{"compound": "ordered SrMo₀.₅W₀.₅O₃", "space_group": "#2", "method": "GGA-PBEsol", "atomic volume [Å^3/atom]": 12.4}
{"compound": "ZrSc₃", "space_group": "#187", "method": "r2SCAN-L", "atomic volume [Å^3/atom]": 24.2}
{"compound": "L12 AgPt₃", "space_group": "#221", "method": "MACE-MPA-0 (machine-learned potential)", "atomic volume [Å^3/atom]": 15.9, "measured": "volume 14.83 Å³/atom (diffraction)"}
{"compound": "HfTi2Ag2NiAl3", "space_group": "Amm2", "method": "r²SCAN", "atomic volume [Å^3/atom]": 16.2}
{"compound": "PdV₃", "space_group": "#65", "method": "GGA-PBEsol", "atomic volume [Å^3/atom]": 13.3, "measured": "PdV3 (Pm-3n): volume 13.96 Å³/atom (diffraction)"}
{"compound": "NiAs-type aluminium phosphide", "method": "GGA-PBEsol", "atomic volume [Å^3/atom]": 15.9}
{"compound": "ordered Ge₀.₂₅Si₀.₇₅", "space_group": "#115", "system": "(001)-plane biaxial strain: +1.5%", "method": "GGA-PBEsol", "atomic volume [Å^3/atom]": 21.0}
{"compound": "W₃Ta₂", "space_group": "#166", "method": "GGA-PBEsol", "atomic volume [Å^3/atom]": 16.3}
{"compound": "InBiSe2", "space_group": "R3m", "method": "optB88-vdW", "atomic volume [Å^3/atom]": 30.7}
{"compound": "Sn₃HfSSe₇", "space_group": "#156", "method": "LDA", "atomic volume [Å^3/atom]": 23.9}
{"compound": "PdPtCo₂Si₂", "space_group": "#99", "system": "+2.25% uniaxial strain parallel to [110]", "method": "PET-OMat-S (machine-learned potential)", "atomic volume [Å^3/atom]": 13.0}
{"compound": "CuV", "space_group": "#65", "method": "PET-OMAD-S (machine-learned potential)", "atomic volume [Å^3/atom]": 12.3}
{"compound": "W2Nb", "space_group": "Cmmm", "method": "PET-OMat-S (machine-learned potential)", "atomic volume [Å^3/atom]": 16.8}
{"compound": "Sc₆Zn₂O", "space_group": "#225", "method": "MACE-MPA-0 (machine-learned potential)", "atomic volume [Å^3/atom]": 18.8}
{"compound": "Pd₄W", "space_group": "#87", "method": "HSE", "atomic volume [Å^3/atom]": 14.7}
{"compound": "MnFr₂I₂Cl₄", "space_group": "#139", "system": "(001)-plane biaxial strain: -1%", "method": "GGA-PBEsol", "atomic volume [Å^3/atom]": 32.2}
{"compound": "Sn₂BaTe₃", "space_group": "#164", "method": "HSE", "atomic volume [Å^3/atom]": 36.0}
{"compound": "MnIrCaSi₂", "space_group": "#119", "method": "r²SCAN", "atomic volume [Å^3/atom]": 16.5}
{"compound": "ordered GaP₀.₅As₀.₅", "space_group": "#156", "method": "vdW-DF2", "atomic volume [Å^3/atom]": 24.5}
{"compound": "NaGeSb", "space_group": "#186", "method": "vdW-DF3-opt2", "atomic volume [Å^3/atom]": 27.7}
{"compound": "ordered Mg₀.₅Zn₀.₅S₀.₇₅Te₀.₂₅", "space_group": "#38", "system": "-1.2% uniaxial strain parallel to [010]", "method": "HSE", "atomic volume [Å^3/atom]": 23.5}
{"compound": "MoVTi₂N₂", "space_group": "#44", "system": "-2% uniaxial strain parallel to [001]", "method": "optPBE-vdW", "atomic volume [Å^3/atom]": 12.0}
{"compound": "Fe₂GaV", "space_group": "#123", "method": "SevenNet-l3i5 (machine-learned potential)", "atomic volume [Å^3/atom]": 12.0}
{"compound": "InZr₃", "space_group": "#47", "method": "GGA-PBEsol", "atomic volume [Å^3/atom]": 21.7, "measured": "InZr3 (Pm-3m): volume 22.18 Å³/atom (diffraction)"}
{"compound": "NiNbSi", "space_group": "#74", "method": "HSE", "atomic volume [Å^3/atom]": 12.9}
{"compound": "cubic diamond (carbon)", "system": "(110)-plane biaxial strain: -1.5%", "method": "GFN1-xTB (tight binding)", "atomic volume [Å^3/atom]": 5.4, "measured": "unstrained C (Fd-3m): volume 5.67 Å³/atom (313 K, diffraction)"}
{"compound": "CaRb₂BrClI₂", "space_group": "#71", "method": "LDA", "atomic volume [Å^3/atom]": 36.2}
{"compound": "ZrBiCuS₄", "space_group": "#74", "method": "SevenNet-0 (machine-learned potential)", "atomic volume [Å^3/atom]": 22.6}
{"compound": "ordered Ga₀.₂Al₀.₈P₀.₈As₀.₂", "space_group": "#160", "method": "r²SCAN", "atomic volume [Å^3/atom]": 20.9}
{"compound": "SnTi₃", "space_group": "#221", "system": "(001)-plane biaxial strain: -1.6%", "method": "PET-OMat-S (machine-learned potential)", "atomic volume [Å^3/atom]": 17.9}
{"compound": "BaSe2", "space_group": "I4/mcm", "method": "r²SCAN", "atomic volume [Å^3/atom]": 31.7, "measured": "BaSe2 (C2/c): volume 33.10 Å³/atom (diffraction)"}
{"compound": "Y₄P₃Se", "space_group": "#139", "method": "LAK", "atomic volume [Å^3/atom]": 23.7}